YMn6Sn4Ge2 (P6/mmm, #191) by r2SCAN meta-GGA → average DOS within approximately ±0.4 eV of the Fermi level 0.654 states/eV per atom, spin polarization P close to the Fermi level -23.98 %, highest spin magnetic moment among all atomic sites 3.075 μB [measured: ordered moment 2.19 μB (hexagonal, Ge on 2c, single crystal, for Mn, 1.5 K, single-crystal neutron diffraction)]
MgCuSn (F-43m), Cd substituting for Mg, 1 in 8 by AM05 → average DOS within approximately ±0.4 eV of the Fermi level 0.319 states/eV per atom
Co3NiSi8 (Pm-3m, #221) by r2SCAN meta-GGA → average DOS within approximately ±0.4 eV of the Fermi level 0.263 states/eV per atom
Ta6In5 (P6_3/mmc, #194), neutral indium vacancy defect (next to 9 Ta), supercell size: 44 atoms by DFT (PBE) → average DOS within approximately ±0.4 eV of the Fermi level 0.620 states/eV per atom
In2TeP (R-3m, #166) by LAK → average DOS within approximately ±0.4 eV of the Fermi level 0.209 states/eV per atom
ScTiB4 (Immm, #71) by DFT (PBE) → average DOS within approximately ±0.4 eV of the Fermi level 0.231 states/eV per atom, polarization-averaged intraband plasma energy 4.944 eV, direction-averaged ρλ 12.49 10⁻¹⁶ Ω m², mixing enthalpy with respect to P6/mmm TiB2 and P6/mmm ScB2 17.55 meV/atom
SiRu (P4/mmm, #123), palladium replacing ruthenium, biaxial ε_∥ = -0.8% on (001), doping level 1/16 by DFT (PBEsol) → average DOS within approximately ±0.4 eV of the Fermi level 0.266 states/eV per atom
Y6I5Cl, ultrathin sheet by DFT (PBEsol) → average DOS within approximately ±0.4 eV of the Fermi level 1.082 states/eV per atom
TiNiSi2 (P4/mmm, #123), tantalum replacing titanium, 1/8 substitution by revTPSS → average DOS within approximately ±0.4 eV of the Fermi level 0.495 states/eV per atom
Ti2Nb2MnFe7 (P3m1, #156) by DFT-LDA → average DOS within approximately ±0.4 eV of the Fermi level 1.374 states/eV per atom, spin polarization P close to the Fermi level -4.55 %, highest spin magnetic moment among all atomic sites 0.469 μB, mixing enthalpy with respect to P63mc TiNbFe4 and P63mc TiNbMn4 2.787 meV/atom
ScAgSn (P-62m, #189), lead replacing silver, doped with 11.1% lead by r2SCAN meta-GGA → average DOS within approximately ±0.4 eV of the Fermi level 0.415 states/eV per atom
TaNbS8 (P422, #89), selenium replacing sulfur, doped with 12.5% selenium by DFT-LDA → average DOS within approximately ±0.4 eV of the Fermi level 0.252 states/eV per atom
Pd (Fm-3m), Cu substituting for Pd, 6.25% Cu by r2SCAN meta-GGA (remark: doubtful) → average DOS within approximately ±0.4 eV of the Fermi level 1.441 states/eV per atom
ScSbSeTe2 (R3m, #160), phosphorus replacing tellurium (next to 3 Sc), 1/14 substitution by DFT-LDA (remark: doubtful) → average DOS within approximately ±0.4 eV of the Fermi level 0.118 states/eV per atom
Mo3NbS8 (P-6m2, #187) by PBE+D3(BJ) → average DOS within approximately ±0.4 eV of the Fermi level 0.189 states/eV per atom
TiMo3S8 (P-6m2, #187), neutral sulfur vacancy defect (site 4 of 4), supercell size: 36 atoms by GFN1-xTB (tight binding) → average DOS within approximately ±0.4 eV of the Fermi level 0.264 states/eV per atom
MoW3 (I4/mmm, #139), niobium replacing molybdenum, biaxial ε_∥ = +1% on (001), 25% Nb by PW91 → average DOS within approximately ±0.4 eV of the Fermi level 0.479 states/eV per atom
GaBPAs (R3m, #160), sulfur replacing arsenic, 1/7 substitution by r2SCAN meta-GGA → average DOS within approximately ±0.4 eV of the Fermi level 0.188 states/eV per atom
Ag5CuSn2 (P2_1/m, #11), bismuth replacing tin (next to 11 Ag and 1 Cu), doped with 25% bismuth by DFT-LDA → average DOS within approximately ±0.4 eV of the Fermi level 0.245 states/eV per atom
Sn3Ge3Si2 (P3m1, #156), neutral silicon self-interstitial, supercell size: 32 atoms by r2SCAN meta-GGA → average DOS within approximately ±0.4 eV of the Fermi level 0.186 states/eV per atom
GeSiCSn (P3m1), neutral Si interstitial, 36-atom cell by RPBE → average DOS within approximately ±0.4 eV of the Fermi level 0.142 states/eV per atom
CaIn2Si2 (P2, #3), germanium replacing silicon (5-fold site), 1/12 substitution by r2SCAN meta-GGA → average DOS within approximately ±0.4 eV of the Fermi level 0.177 states/eV per atom
Na2Al2SiGe (P4mm, #99), neutral sodium-on-germanium antisite, supercell size: 24 atoms by r2SCAN meta-GGA → average DOS within approximately ±0.4 eV of the Fermi level 0.207 states/eV per atom
WC-type HfS by optB88-vdW → average DOS within approximately ±0.4 eV of the Fermi level 0.102 states/eV per atom